Calculated properties

- AlSb (#136): r2SCAN atomic volume 31.0 Å^3/atom [expt.: AlSb (F-43m): volume = 28.86 Å³/atom (diffraction)]
- ScRhAgAu (#47): PET-MAD-S 1.6 (machine-learned potential) GH 53.68 GPa, VRH-averaged elastic modulus E 142.1 GPa, VRH Poisson's ratio 0.323, longitudinal sound velocity vl (polycrystalline) 4.265 km s⁻¹, polycrystalline transverse sound velocity 2.179 km s⁻¹, Debye temperature from elastic constants 284.8 K
- Sr2ZnCuO4 (#38): HISS (remark: doubtful) theoretical Eg 2.90 eV
- MgYAuGa (#216): r2SCAN lowest optical-branch frequency at the BZ center (negative for an imaginary mode) 83.20 1/cm
- TaHfSi2P2 (#99): PET-OMAD-S (machine-learned potential) lowest optical-branch frequency at the BZ center (negative for an imaginary mode) 102.4 1/cm
- K2Li2Cd2Se3S (#5): mBEEF (remark: doubtful: it includes the strain energy of another functional's geometry) E_form -1.15 eV atom⁻¹
- Pb3FeNb2O9 (#164), lattice fixed to that of Ba3FeNb2O9: PBEsol (remark: without LO-TO splitting) ω_max(Γ) 725 1/cm
- MnCoP4 (#10): PBEsol atomic volume 12.5 Å^3/atom
- Ga2Al5As2Sb5 (#160), under uniaxial strain of +2.4% in the [0001] direction: HSE06 (remark: without LO-TO splitting) ω_max(Γ) 355 1/cm
- Ti3W (Cmcm): r2SCAN+rVV10 atomic volume 16.4 Å^3/atom
- Ba2La2Te3S (#8): PET-OMAD-S (machine-learned potential) atomic volume 34.0 Å^3/atom
- zinc-blende ZnS (#216), (110) biaxial strain, ε = +1.6%: vdW-DF3-opt1 E(ε) − E(0) 4.383 meV/atom, average in-plane normal stress (+ tensile, − compressive) 2.258 GPa
- K2InH5 (P4/mmm): r2SCAN E_form -0.12 eV atom⁻¹
- Be2HgZnSe4 (#156): PBEsol lowest optical-branch frequency at the BZ center (negative for an imaginary mode) 23.26 1/cm
- ZnIn6SiN8 (#111): PBEsol bulk modulus B0 148 GPa
- SrCu3 (#166): PET-OMat-S (machine-learned potential) E_form -0.08 eV atom⁻¹
- InAlPAs (#115), lattice fixed to that of InAlPSb: M06-SX theoretical direct band gap 1.188 eV
- SrCa5O6 (#12), (001) biaxial strain, ε = -1%: r2SCAN static dielectric constant ε0 14.8
- YCoH6 (#166): PBEsol+DMFT theoretical Eg 1.22 eV
- Ta2NbMn3Co3Ga3 (#44): LDA (remark: doubtful: it includes the strain energy of another functional's geometry) E_form -0.32 eV atom⁻¹
- Zr2Al (#140): r2SCAN atomic volume 21.0 Å^3/atom
- Ti2SnS6 (#164): PBEsol+SOC theoretical Eg 0.17 eV
- ZrTiHf2O8 (#71), lattice fixed to that of ZrTiGe2O8: B1WC theoretical Eg 4.41 eV
- AgNCO (Cmcm), +0.8% biaxial strain in the (010) plane: LDA (remark: doubtful: it relaxed to a cell whose proportions differ from the given one's by over 8%) atomic volume 14.3 Å^3/atom
- ZrTiNi4Si4 (#65): HSE06 theoretical Eg 0.00 eV
- MgTiZnGa (#47): PET-OMat-S (machine-learned potential) bulk modulus B0 83 GPa
- Y3LuCo4 (#8), 7.5 GPa: HSEsol (remark: doubtful: it relaxed to a cell whose proportions differ from the given one's by over 8%) atomic volume 17.4 Å^3/atom
- Pb2TiNbO6 (#123): PET-OMat-S (machine-learned potential) lowest optical-branch frequency at the BZ center (negative for an imaginary mode) -46.90 1/cm
- BaCrF6 (R-3m): PBEsol lowest optical-branch frequency at the BZ center (negative for an imaginary mode) 15.22 1/cm
- CdTe (#62): r2SCAN atomic volume 35.1 Å^3/atom [expt.: CdTe (F-43m): volume = 34.01 Å³/atom (diffraction)]
- Zr3Co4Ge4 (#71), (001) plane strained biaxially by -2.4%, remaining dimensions unchanged: PBEsol (remark: without LO-TO splitting) ω_max(Γ) 338 1/cm
- BeCdSe2 (#33): r2SCAN+D3(BJ) directionally averaged hole effective mass (harmonic mean) 0.423 m₀